First-principles data

With rev-vdW-DF2, we obtain for ZrSnSe4 [Imm2] a computed E$_{g}$ of 0.00 eV.

Calculations on hexagonal Co$_{4}$PdCu [P-6] (+0.8% uniaxial strain along [11-20]) with EAM (force field) yield an E(ε) − E(0) of 0.329 meV/atom and a tension-positive uniaxial stress of 1.113 GPa.

With DFT-PBEsol, we obtain for tetragonal Mg$_{2}$Y$_{3}$ [P4/mmm] (at 3 GPa) a V/N of 25.8 A^3/atom.

With DFT-r2SCAN, we obtain for monoclinic Ir$_{3}$Pt$_{2}$Ni [C2/m] an electronic DOS in a window of about ±0.2 eV centered on the Fermi energy of 1.265 states/eV per atom, a Voigt–Reuss–Hill shear modulus of 145.7 GPa, an isotropic Young's modulus in the Voigt–Reuss–Hill (VRH) scheme of 378.5 GPa, a polycrystalline Poisson's ratio ν (Hill average) of 0.299, a polycrystalline longitudinal sound velocity of 5.010 km s⁻¹ and a polycrystalline shear wave velocity of 2.683 km s⁻¹.

Calculations on trigonal Fe$_{2}$Ga$_{2}$Te$_{5}$ [P-3m1] with DFT (LDA) (remark: not the ground state; doubtful) yield a ΔH$_{f}$ of -0.03 eV/atom.

Calculations on hexagonal MnSe [P6$_{3}$/mmc] (spins up-down-up-down) with DFT-PBEsol yield an average nearest-neighbor distance of 2.589 Å.

With HSE06+D3, we obtain for rhombohedral InGaS$_{3}$ [R3m] a computed minimum direct band gap of 1.628 eV. Measurements on InGaS3 (P61) find a band gap of 2.73 eV (imaging spectroscopic ellipsometry).

Calculations on LuInTe3 [Cmc21] with HSE06+D3(BJ) yield a computed E$_{g}$ of 1.43 eV.

Calculations on hexagonal MgCdCu$_{3}$Sn [P6$_{3}$mc] with PET-OMAD-S (machine-learned potential) yield a bulk modulus B of 94 GPa.

With DFT-HSE06, we obtain for Au2AlGaO4 [R-3m] (on the lattice of Ag2AlGaO4) a computed E$_{g}$ of 1.29 eV.

Calculations on HfS2Br2 [C2/m] (+4.5% biaxial strain in the (001) plane) with rev-vdW-DF2 (remark: doubtful: two programs disagree under rev-vdW-DF2) yield an E(ε) − E(0) of 26.61 meV/atom.

With DFT-HSE06, we obtain for orthorhombic B$_{4}$BiAsSb$_{2}$ [Amm2] (+1.6% biaxial strain in the (001) plane) a computed minimum direct band gap of 0.882 eV, a median energy of optical transitions of 5.433 eV, an E(ε) − E(0) of 6.213 meV/atom and a direction-averaged in-plane stress σ$_{ip}$ (positive for tension) of 3.523 GPa.

Calculations on hexagonal BaPdO$_{3}$ [P6$_{3}$mc] with DFT-PBEsol yield a Voigt–Reuss–Hill shear modulus of 28.30 GPa, an isotropic Young's modulus in the Voigt–Reuss–Hill (VRH) scheme of 74.81 GPa, a c$_{11}$ of 120.3 GPa, a c$_{12}$ of 43.30 GPa and a c$_{13}$ of 28.46 GPa.

With PET-OMat-S (machine-learned potential), we obtain for orthorhombic MnB$_{4}$ [Pnnm] a V/N of 7.2 A^3/atom. Experimentally, MnB4 (C2/m) has a volume of 7.33 Å³/atom (diffraction).

With DFT-PBEsol, we obtain for rhombohedral CdPb$_{3}$S$_{3}$Se [R3m] (on the lattice of MgPb3S3Se) an electron effective mass m* of 0.22 m₀.

With DFT-PBEsol, we obtain for Nb3WFe2 [P4/mmm] (no spin) an electronic DOS in a window of about ±0.4 eV centered on the Fermi energy of 1.076 states/eV per atom and an energy relative to the ferromagnetically initialized state of 50.99 meV per Fe atom.

Calculations on Cu5FCl4 [I4/mmm] with DFT-r2SCAN yield a ΔH$_{f}$ of -0.52 eV/atom.

With DFT-PBEsol, we obtain for VWRu2Ni4Si10 [C2] an electronic DOS in a window of about ±0.4 eV centered on the Fermi energy of 0.317 states/eV per atom.

With DFT-r2SCAN, we obtain for hexagonal CdTe [P6$_{3}$/mmc] (at 4 GPa) a mean Fermi velocity ⟨v$_{F}$⟩ of 2.697 10⁵ m/s.

Calculations on trigonal Ti$_{2}$V$_{2}$Cu$_{3}$ [P3m1] with r2SCAN+SOC yield an electronic DOS in a window of about ±0.2 eV centered on the Fermi energy of 1.287 states/eV per atom.

Calculations on double perovskite LiLa$_{2}$NbO$_{6}$ (+2.4% biaxial strain in the (001) plane) with DFT-HSE06 yield a lattice parameter along the a axis of 5.734 Å, a b-axis length of 5.930 Å, a c lattice constant of 9.616 Å, a theoretical density of 5.968 g/cm³, an average nearest-neighbor distance of 2.078 Å and a shortest La–neighbor distance in the first coordination shell of 2.409 Å. As measured, LiLa2NbO6 (P21/c) has a = 5.603, b = 5.763 Å (3.5 K, neutron powder diffraction, on the paper's own axes).

With DFT-PBEsol, we obtain for trigonal NaLiZnO$_{2}$ [P3m1] (-2.4% uniaxial strain along [0001]) an electron effective mass m* of 0.27 m₀.

Calculations on trigonal Sr$_{6}$Pt$_{2}$Au [P-31m] (-2.4% biaxial strain in the (0001) plane) with optB88-vdW yield a V/N of 37.1 A^3/atom.

Calculations on monoclinic La$_{2}$Zr$_{2}$O$_{7}$ [C2/m] (-1.5% biaxial strain in the (001) plane) with DFT-HSE06 yield a computed minimum direct band gap of 5.865 eV, an E(ε) − E(0) of 4.627 meV/atom and a direction-averaged in-plane stress σ$_{ip}$ (positive for tension) of -2.472 GPa.

Calculations on Cs2CuIrI6 [Fm-3m] with DFT (LDA) yield a computed E$_{g}$ of 0.00 eV.

With DFT-PBEsol, we obtain for orthorhombic Pt$_{4}$NiGa [Cmmm] (spins alternating (110) planes) a theoretical density of 17.97 g/cm³ and an average nearest-neighbor distance of 2.615 Å.

With HSE06+D3, we obtain for AsOF [Cc] (+1% biaxial strain in the (100) plane) a computed E$_{g}$ of 5.56 eV.

With HSE06@PBE, we obtain for orthorhombic Cs$_{3}$AuGe$_{4}$ [Pmmn] (-1% uniaxial strain along [010]) a computed E$_{g}$ of 1.31 eV.

Calculations on tetragonal KSrBi [P4/nmm] with DFT-r2SCAN yield a V/N of 46.1 A^3/atom.

With PET-OMat-S (machine-learned potential), we obtain for TiTa2Mo [P4/mmm] a Voigt–Reuss–Hill shear modulus of 39.02 GPa, an isotropic Young's modulus in the Voigt–Reuss–Hill (VRH) scheme of 108.5 GPa, a ΔE relative to Immm of 1.87 meV/atom, a polycrystalline Poisson's ratio ν (Hill average) of 0.391, a polycrystalline longitudinal sound velocity of 4.231 km s⁻¹ and a polycrystalline shear wave velocity of 1.792 km s⁻¹.

With DFT-PBEsol, we obtain for rutile SnO2 [P42/mnm] a V/N of 12.1 A^3/atom. Experiment gives it a volume of 11.91 Å³/atom (diffraction).

With DFT-r2SCAN, we obtain for Zr3TaNb8 [R3m] (+1% biaxial strain in the (10-10) plane) a computed E$_{g}$ of 0.00 eV.